Ti2Mo2C3 [C2/m], +2.25% biaxial strain in the (001) plane, other dimensions held | PET-OMat-S (machine-learned potential) (remark: without LO-TO splitting) | highest zone-center phonon: 683 cm⁻¹
Cs₂TiF₆ [P3̄m1] | PBEsol | volume: 18.1 Å³ per atom; vs measured: volume 18.59 Å³/atom (295 K, diffraction)
Zr₂CO [R3̄m], under an applied pressure of 4 GPa | LDA | volume: 11.9 Å³ per atom
Li3PS4 [I-42m] | r2SCAN | density: 1.913 g/cm³ | mean distance to the nearest neighbour: 2.201 Å | lattice constant a: 5.566 Å | lattice constant c: 10.09 Å | mean distance from the S site to its 4 nearest neighbours: 2.350 Å
AuGe₂SiP₄ [Fmm2] | PBEsol (remark: without LO-TO splitting) | highest zone-center phonon: 449 cm⁻¹
Cu₄LiI₅ [R3̄m] | PBEsol (remark: without LO-TO splitting) | highest zone-center phonon: 280 cm⁻¹
GaAlNP [Pmc2₁] | MS0 | hole mass (harmonic mean over directions): 0.499 m_e
BaCaGeBi [Pmmm] | PBEsol | volume: 30.1 Å³ per atom
CsKCaBrI₃ [Imm2], fixed CsRbCaBrI₃ cell | HISS | calculated band gap: 5.09 eV
Co2AsPO8 [P-1] | vdW-DF3-opt1 | volume: 10.0 Å³ per atom
In₄GaN₅ [I4̄] | PBEsol | elastic constant C44: 89.75 GPa | Poisson's ratio (Hill average): 0.317 | Vickers hardness (empirical estimate): 9.085 GPa | longitudinal speed of sound in a polycrystal: 5.734 km/s | transverse speed of sound in a polycrystal: 2.969 km/s | elastic Debye temperature: 405.1 K
MgHg₃S₂Te₂ [R3m], under biaxial strain of -2% in the (0001) plane | MACE-MPA-0 (machine-learned potential) | lowest optical phonon at the zone centre (negative if imaginary): 19.29 cm⁻¹
Y2AlGaO4S2 [I4mm] | PBEsol | bulk modulus: 120 GPa
CsKMg₂As₂ [P4mm] | HSE06 | lattice constant a: 4.588 Å | lattice constant c: 8.481 Å | density: 3.445 g/cm³ | mean distance to the nearest neighbour: 2.998 Å | mean distance from As to its 4 nearest neighbours: 2.726 Å
TaMn₄Rh [F4̄3m] | r2SCAN | volume: 12.2 Å³ per atom
Ti3Mo2Pt [P4/mmm], at 6 GPa | PBEsol+SOC | calculated band gap: 0.00 eV